Calculated properties

According to rVV10, NbW2S6 (Cm) has an atomic volume of 18.9 Å³ per atom.
According to DFT-r2SCAN, CoNi3Al4 (Pmmm) has a mean density of states in a window of roughly ±0.2 eV centred on EF of 0.456 states/eV per atom.
At the HSE06+D3(BJ) level, VWS3Se (P3m1) shows a calculated Eg of 0.00 eV.
According to DFT-r2SCAN, In3GaBSb5 (R3m) (-3% uniaxial strain along [0001]) has a cell parameter a of 4.441 Å, a c-axis lattice parameter of 52.90 Å, a mass density of 5.700 g/cm3, an average nearest-neighbour interatomic distance of 2.616 Å, a shortest In nearest-neighbour distance of 2.757 Å and a distance from In to its farthest first-shell neighbor of 2.782 Å.
At the DFT-HSE06 level, Hf4CoSe8 (C2/m) shows a net magnetic moment μ of 0.15 μB/atom.
According to DFT-r2SCAN, rhombohedral perovskite lanthanum cobaltate (-0.5% biaxial strain in the (0001) plane) has a cell parameter a of 5.401 Å, a c-axis lattice parameter of 13.02 Å, a mass density of 7.449 g/cm3, an average nearest-neighbour interatomic distance of 2.018 Å, a shortest Co nearest-neighbour distance of 1.923 Å and a distance from Co to its farthest first-shell neighbor of 1.923 Å. When unstrained LaCoO3 (R-3c) is measured, a = 5.443, c = 13.095 Å (293 K, powder X-ray diffraction) and the density is 7280 kg/m³, or 7.28 g/cm³ (298 K, from lattice constants).
According to r²SCAN+D3(BJ)-ATM, Pd5Cu3 (P4/mmm) has an atomic volume of 13.6 Å³ per atom.
According to MACE-MPA-0 (machine-learned potential), Sc2CoAs (Amm2) (-2.4% biaxial strain in the (010) plane) has an atomic volume of 17.1 Å³ per atom.
At the DFT-r2SCAN level, BaLaNaS3 (Cmcm) shows a mass density of 3.991 g/cm3, an average nearest-neighbour interatomic distance of 2.755 Å, a cell parameter a of 4.373 Å, a unit cell dimension b of 13.89 Å, a c-axis lattice parameter of 10.84 Å and a Na-site bond length averaged over the 4 nearest neighbours of 2.609 Å.
At the DFT-r2SCAN level, InPbI3 (Cmcm) shows an orientationally averaged effective hole mass (harmonic average) of 1.069 mₑ.
At the MACE-MPA-0 (machine-learned potential) level, Mn2CrB6 (P6/mmm) shows a K0 of 238 GPa.
At the DFT-PBEsol level, BaCo2Si (P6_3/mmc) (-3.6% biaxial strain in the (0001) plane, other dimensions held) shows a mean in-plane stress (negative in compression) of -9.966 GPa.
According to PET-OMat-S (machine-learned potential), Sc3Ni2Zn (P4/mmm) has a formation energy of -0.46 eV atom⁻¹.
According to DFT-r2SCAN, PtCuGaIn (F-43m) has an atomic volume of 15.8 Å³ per atom.
According to DFT-PBEsol, MgAl10O16 (R3m) (+0.8% uniaxial strain along [1-100]) has an atomic volume of 9.4 Å³ per atom.
At the MACE-MPA-0 (machine-learned potential) level, ZnAl4As4Se (R3m) shows a formation energy of -0.53 eV atom⁻¹.